## MoSi3C4 (Cm, monoclinic)
MACE-MPA-0 (machine-learned potential) results
frequency of the lowest Γ-point optical mode (negative values denote imaginary frequencies): 162.8 cm-1

## ZnBe3SeTe3 (R3m, rhombohedral)
DFT-r2SCAN results
calculated band gap: 1.90 eV

## MgY2SnN4 (magnesium yttrium tin nitride) (I-42m, tetragonal)
DFT-r2SCAN results
remark: without LO-TO splitting
ω_max(Γ): 612 cm-1

## 1T-chromium disulfide
rVV10 results
density of states within about 0.4 eV of the Fermi energy: 0.664 states/eV per atom
spin polarization around the Fermi energy: 81.65 %
largest normal-mode wavenumber at the simulation cell's Brillouin-zone center: 322.2 cm-1
largest local spin magnetic moment μ_spin: 2.297 μB

## TiCrN2 (titanium chromium nitride) (C2/m, monoclinic)
r²SCAN+rVV10 results
magnetic moment: 0.51 μB per atom

## Cu2CdPbTe4 (copper cadmium lead telluride) (I-42m, tetragonal)
DFT-PBEsol results
remark: without LO-TO splitting
ω_max(Γ): 178 cm-1

## NbFr2SeI3Cl2 (Cm, monoclinic)
DFT-PBEsol results
remark: doubtful
direction-averaged optical dielectric constant: 5.080
orientationally averaged refractive index in the long-wavelength limit: 2.254

## Al4HfTiO10 (aluminum hafnium titanium oxide) (Amm2, orthorhombic)
AK13 results
direction-averaged optical dielectric constant: 3.462
orientationally averaged refractive index in the long-wavelength limit: 1.861

## Gd3RhZn2 (P4/mmm)
PET-OMat-S (machine-learned potential) results
cell volume per atom: 22.7 A^3/atom

## Co2PdPt5 intermetallic (I4/mmm, tetragonal)
DFT-r2SCAN results
lattice parameter a: 5.465 Å
c: 7.736 Å
density: 17.24 g/cc
mean nearest-neighbour distance: 2.733 Å
shortest Pt–neighbor distance in the first coordination shell: 2.733 Å
largest Pt–ligand distance in the first coordination shell: 2.734 Å

## ZnHgMg2Te3Se (Pm, monoclinic)
DFT-PBEsol results
hole effective mass (harmonic mean over directions): 0.550 m₀
G_VRH: 14.79 GPa
isotropic Young's modulus in the Voigt–Reuss–Hill (VRH) scheme: 39.77 GPa
largest normal-mode wavenumber at the simulation cell's Brillouin-zone center: 266.2 cm-1
mixing enthalpy with respect to Pmm2 Mg2HgZnTe4 and Pmm2 Mg2HgZnSe4: 7.726 meV/atom
ν (Hill average): 0.345

## cesium silver antimony chloride double perovskite (Fm-3m, cubic)
DFT-PBEsol results
cell volume per atom: 29.5 A^3/atom
experiment: volume 30.32 Å³/atom (213 K, diffraction)

## Li2ZrI6 (R-3)
rVV10 results
remark: without LO-TO splitting
ω_max(Γ): 241 cm-1

## FeCaSrBaO5 (Imm2, orthorhombic)
OFR2 results
remark: doubtful: the k-mesh, or the interpolation on it, may be too coarse
magnetic moment: 0.31 μB per atom

## CuAlSnSe4 (copper aluminum tin selenide) (I-4, tetragonal), +1% biaxial strain in the (001) plane
DFT-HSE06 results
remark: without LO-TO splitting
ω_max(Γ): 348 cm-1

## Ta2V4N3 (tantalum vanadium nitride) (C2/m, monoclinic)
DFT-HSE06 results
density of states within about 0.4 eV of the Fermi energy: 0.389 states/eV per atom
G_VRH: 134.1 GPa
isotropic Young's modulus in the Voigt–Reuss–Hill (VRH) scheme: 350.4 GPa
largest normal-mode wavenumber at the simulation cell's Brillouin-zone center: 745.6 cm-1
mixing enthalpy with respect to P-31m Ta2N and P-31m V2N: 60.02 meV/atom
ν (Hill average): 0.306